{"compound": "ZrTi2HfO8", "space_group": "Pmm2, no. 25", "method": "PBEsol", "lowest optical phonon at the zone centre (negative if imaginary) [cm⁻¹]": -141.0, "mean electronic relative permittivity": 5.424, "long-wavelength refractive index (mean over directions)": 2.329}
{"compound": "ordered PtS0.5Se1.5", "space_group": "C2/m, no. 12", "method": "r²SCAN+rVV10", "remark": "doubtful: it includes the strain energy of another functional's geometry", "energy of formation [eV/atom]": -0.45}
{"compound": "Sb2Te3", "space_group": "R-3m, no. 166", "system": "at 8 GPa", "measured": "Sb2Te3 (R-3m) at ambient pressure: volume 31.97 Å³/atom (302 K, diffraction)", "method": "PBE+D3(BJ)", "volume [Å³/atom]": 27.5}
{"compound": "LuSbP", "space_group": "C2", "method": "vdW-DF-cx", "density of states within about 0.4 eV of the Fermi level [states/eV per atom]": 0.241}
{"compound": "WTeSO9", "space_group": "P3m1, no. 156", "method": "PBE", "density [g/cm³]": 5.534, "mean distance to the nearest neighbour [Å]": 1.745, "lattice constant a [Å]": 5.184, "lattice constant c [Å]": 6.284, "mean distance from the S site to its 6 nearest neighbours [Å]": 1.668}
{"compound": "YIn4N5", "space_group": "Immm", "method": "PET-OMAD-S (machine-learned potential)", "energy of formation [eV/atom]": -0.25}
{"compound": "ordered Hg0.125Zn0.875Te", "space_group": "Pm, no. 6", "system": "+3% biaxial strain in the (010) plane", "method": "PET-OMat-S+D3(BJ) (machine-learned potential)", "volume [Å³/atom]": 30.1}
{"compound": "GeTi3O8", "space_group": "R3m, no. 160", "method": "PBEsol", "volume [Å³/atom]": 23.4}
{"compound": "CaF2-type CoSi2", "measured": "volume 12.87 Å³/atom (diffraction)", "method": "GFN1-xTB (tight binding)", "volume [Å³/atom]": 13.7}
{"compound": "SnReS2Se2", "system": "sheet", "method": "WC", "theoretical band gap [eV]": 0.00}
{"compound": "Al3Ga3In2N8", "space_group": "Pm, no. 6", "system": "Pm order with 43% unlike pairs", "method": "PBEsol", "theoretical band gap [eV]": 1.01}
{"compound": "Ge2Sb2Te5", "space_group": "Cm, no. 8", "system": "-1.2% uniaxial strain along [001]", "method": "PET-OMat-S (machine-learned potential)", "volume [Å³/atom]": 32.0}
{"compound": "In2Cu3Ag3", "space_group": "Pmm2, no. 25", "method": "PET-OMat-S (machine-learned potential)", "remark": "without LO-TO splitting", "top optical phonon [cm-1]": 185}
{"compound": "Ru2Ni2SiGe3", "space_group": "Pm", "method": "PET-OMat-S (machine-learned potential)", "shear modulus (Hill average) [GPa]": 79.93, "Young's modulus (Hill average) [GPa]": 206.3}
{"compound": "NiCo3Ru3", "space_group": "R3m, no. 160", "system": "+3% uniaxial strain along [0001]", "method": "PBEsol", "density of states within about 0.2 eV of the Fermi level [states/eV per atom]": 1.438, "spin polarisation near the Fermi level [%]": -23.46, "largest spin moment on one atom [μB]": 1.512, "uniaxial stress, positive in tension [GPa]": 11.82}
{"compound": "FePd3", "space_group": "I4/mmm, no. 139", "measured": "FePd3 (Pm-3m): ordered moment 2.86 μB (for Fe, ordered alloy, neutron diffraction)", "method": "vdW-DF", "density of states within about 0.2 eV of the Fermi level [states/eV per atom]": 0.683, "mean Fermi velocity [10⁵ m/s]": 3.076, "spin polarisation near the Fermi level [%]": -50.23, "largest spin moment on one atom [μB]": 3.323}
{"compound": "AgAuS", "space_group": "Cmcm", "method": "rSCAN", "mean electron mass [m_e]": 0.12}
{"compound": "AlPd5I2", "system": "2D sheet, +1.5% uniaxial strain in its plane, at right angles to a shortest lattice vector, other dimensions held", "method": "PBE", "work function [eV]": 4.28}
{"compound": "Co2La2O3Se2", "space_group": "I4/mmm, no. 139", "system": "no spin", "measured": "Co2La2O3Se2 (I4/mmm): a = 4.072 Å (powder X-ray diffraction)", "method": "PBEsol", "lattice constant a [Å]": 3.983, "lattice constant c [Å]": 16.92, "density [g/cm³]": 7.445, "mean distance to the nearest neighbour [Å]": 2.260}
{"compound": "Zr2BiKO6", "space_group": "P4/mmm, no. 123", "method": "PBEsol", "remark": "doubtful", "hole mass (harmonic mean over directions) [m_e]": 1.701}
{"compound": "Ni4P3S5", "space_group": "R3", "method": "MACE-MPA-0 (machine-learned potential)", "energy of formation [eV/atom]": -0.34}
{"compound": "Ni4Sn3Si", "space_group": "Pm", "system": "+1.5% biaxial strain in the (010) plane", "method": "r²SCAN", "lattice constant a [Å]": 5.830, "lattice constant b [Å]": 3.532, "lattice constant c [Å]": 6.095, "density [g/cm³]": 8.189, "mean distance to the nearest neighbour [Å]": 2.420, "shortest distance from Si to its first shell of neighbours [Å]": 2.248}
{"compound": "Co2AgNi", "space_group": "P4/mmm, no. 123", "method": "rSCAN", "density of states within about 0.2 eV of the Fermi level [states/eV per atom]": 0.999, "spin polarisation near the Fermi level [%]": -75.07, "largest spin moment on one atom [μB]": 2.006}
{"compound": "Ir3Zr2Li3B", "space_group": "R3m, no. 160", "method": "PET-OMAD-S (machine-learned potential)", "elastic constant C44 [GPa]": 36.94}